Simulation summary

1. Mo3Sb7 (Im-3m): PBE+D3 sound velocity, longitudinal 4.77 km s⁻¹, transverse sound velocity 2.58 km s⁻¹, θ_D 306 K; vs expt.: Debye temperature = 283 K (polycrystal, calorimetric, relaxation calorimetry)
2. galena (lead sulfide): DFT-LDA sound velocity, longitudinal 3.69 km s⁻¹, transverse sound velocity 2.04 km s⁻¹, θ_D 220 K; vs expt.: longitudinal speed of sound = 3460 m/s (NaCl type), transverse speed of sound = 1900 m/s (300 K, ultrasonic pulse-echo), Debye temperature = 225 K (cubic NaCl, calorimetric, 3-D Debye fit to heat capacity, 50 K to room temperature)
3. CsCl-type TmCd (Pm-3m): r2SCAN+rVV10 sound velocity, longitudinal 3.45 km s⁻¹, transverse sound velocity 1.88 km s⁻¹, θ_D 210 K
4. spinel MnCr2S4 (Fd-3m): revPBE sound velocity, longitudinal 5.75 km s⁻¹, transverse sound velocity 3.03 km s⁻¹, θ_D 378 K